Compound; Space group; Theory; Result; expt.
yttrium molybdenum boride (YMo₂B₆); P6/mmm, #191; PBEsol+DMFT; "largest long-lived d-shell local moment in the paramagnetic state 0.240 μ_B; largest instantaneous d-shell magnetic moment 1.764 μ_B; quasiparticle mass renormalization 1.182"; -
LaSO; Cmce, #64; PBEsol; computed E_gap 1.3 eV; band gap 2.56 eV (powder, diffuse reflectance)
Pt-Zn-Al compound Pt₂ZnAl; P4/mmm, #123; mBEEF; formation energy from the elements -0.9 eV per atom; -
ScGeTe; P4/nmm, #129; optB88-vdW; DOS within ~0.2 eV of E_F 0.517 states/eV per atom; -